Simulation summary

Compound  Space group  System  Method  Remark  Result  observed
Ca2PdNiZn  Imm2  +3% biaxial strain in the (001) plane  HSE12s  -  average volume per atom 21.4 A^3/atom  -
SrCa3Pt  Pm-3m  -  DFT (r2SCAN)  -  formation energy from the elements -0.48 eV atom⁻¹  -
MoNi5  #2  -  DFT (r2SCAN)  -  average volume per atom 11.2 A^3/atom  -
Sr3Sb2O8  #166  -  DFT-PBEsol  without LO-TO splitting  highest phonon wavenumber at q = 0 (without LO–TO splitting) 793 cm-1  -
hexagonal Co3N  -  under uniaxial strain of +0.75% in the [0001] direction  DFT (r2SCAN)  -  net magnetic moment μ 0.93 Bohr magnetons per atom  -
MgZnCd2Te4  #6  -  r2SCAN+D4  -  mean electronic dielectric constant ε∞ 6.745; isotropically averaged refractive index n(λ → ∞) 2.597  -
BaCaAs2  #187  under uniaxial strain of -1% in the [1-100] direction  hybrid DFT (HSE06)  -  mean strain normal to the load axis 0.273 %  -
LiBeAs  #129  +1.5% (100) biaxial strain  DFT-PBEsol  -  average volume per atom 14.6 A^3/atom  unstrained LiBeAs (P4/nmm): volume 14.57 Å³/atom (diffraction)
Mg4ZnO5  #87  -  DFT (r2SCAN)  -  average volume per atom 9.4 A^3/atom  -
MgTaIr2  #139  -  DFT-PBEsol  -  electronic DOS in a window of about ±0.2 eV centered on the Fermi energy 0.245 states/eV per atom; mean carrier speed at the Fermi energy 7.475 10⁵ m/s; arithmetic mean of the Voigt and Reuss shear moduli 117.7 GPa; Young's modulus E in the Hill approximation 303.6 GPa; C11 355.1 GPa; C12 175.9 GPa  -
TaCuPtPd  #119  -  optPBE-vdW  -  electronic DOS in a window of about ±0.2 eV centered on the Fermi energy 0.937 states/eV per atom; mean carrier speed at the Fermi energy 2.304 10⁵ m/s  -
Pb3Si5Ge8  #160  -  DFT-PBEsol  without LO-TO splitting  highest phonon wavenumber at q = 0 (without LO–TO splitting) 371 cm-1  -